crystal	space group	case	measured	functional	remark	result
rhombohedral boron nitride	-	atomically thin sheet, 4 layers thick	BN (R3m): optical gap 6.15 eV (film, 1 layer, 4 K, deep-UV reflectance contrast)	r²SCAN+rVV10	-	calculated E_g 4.66 eV
orthorhombic Ta2O5 (tantalum(V) oxide)	Pbam, No. 55	-	Ta2O5 (phase not stated): band gap 3.9 eV	HSEsol	-	calculated largest spacing between adjacent energy levels near the Fermi level 4.405 eV; calculated highest occupied to lowest unoccupied eigenvalue gap 4.405 eV
WS2	P63/mmc	neutral S vacancy, 24-atom cell, W-rich	-	PBE+D3(BJ)	-	ΔE_f 2.04 eV
rhombohedral InAlPAs	R3m, No. 160	(11-20) facet, film 16.3 angstroms in thickness	-	HSE06@PBE	-	calculated E_g 1.52 eV
trigonal LiCaP	P31m, No. 157	lithium-site zinc, 1/9 substitution	-	DFT-PBEsol	-	substitution energy E_sub 1.65 eV
trigonal Zn6SeS2Te3	P31m, No. 157	zinc-site gallium (next to 2 S, 1 Se and 1 Te), 1/18 substitution	-	hybrid DFT (HSE06)	doubtful	total magnetic moment per cell 1 μ_B
triclinic YScAl2N4	P1, No. 1	-	-	MACE-MPA-0 (machine-learned potential)	-	modulus of rigidity (Hill average) 89.80 GPa; Hill-averaged Young's modulus 214.0 GPa; highest Γ-point phonon frequency of the simulation cell 651.1 1/cm; enthalpy of mixing ΔH_mix from the C2/m end members YSc3N4 and YAl3N4 44.43 meV per atom; VRH Poisson's ratio 0.192; polycrystalline P-wave velocity 7.273 km/s
argutite (germanium oxide)	-	(001) facet, film 7.2 angstroms in thickness	-	DFT-PBEsol	-	surface energy 2.38 J/m^2
Ni	Fm-3m	(001) surface, 10.4 Å film	-	DFT-PBE	-	D(E) averaged from about 0.2 eV below to about 0.2 eV above E_F 1.624 states/eV per atom; electron spin polarization in an energy window around E_F -80.46 %; maximum local spin moment 0.766 μ_B
trigonal Hg3Mg3Se5S	P31m, No. 157	-	-	MACE-MPA-0 (machine-learned potential)	-	formation energy -0.73 eV/atom
orthorhombic Si2N2O (disilicon dinitride oxide)	Cmc2_1, No. 36	neutral nitrogen vacancy, 30-atom cell, μ_i = μ_i(pure element)	-	PET-OMat-S (machine-learned potential)	-	ΔE_f 5.15 eV
AlInNAs	P3m1	-	-	RPBE	doubtful: it includes the strain energy of another functional's geometry	enthalpy of mixing ΔH_mix from the P3m1 end members Al2NAs and In2NAs -73.94 meV per atom
monoclinic GaAl4P4As	Cm, No. 8	-	-	MACE-MPA-0 (machine-learned potential)	-	formation energy -0.57 eV/atom
monoclinic HgZn7S6Se2	Cm, No. 8	neutral sulfur vacancy (site 6 of 6), 32-atom cell, μ_i = μ_i(pure element)	-	DFT-PBEsol	doubtful: it includes the strain energy of another functional's geometry	ΔE_f 3.76 eV
monoclinic Bi2InSbTe6	Cm, No. 8	-	-	PBE+D3(BJ)	-	average interlayer distance d 9.976 Å
rhombohedral Sc3BiO6	R3, No. 146	-	-	DFT-PBEsol	-	modulus of rigidity (Hill average) 68.16 GPa; Hill-averaged Young's modulus 178.6 GPa; elastic constant C11 278.6 GPa; elastic constant C12 142.8 GPa; elastic constant C13 102.0 GPa; elastic constant C33 197.8 GPa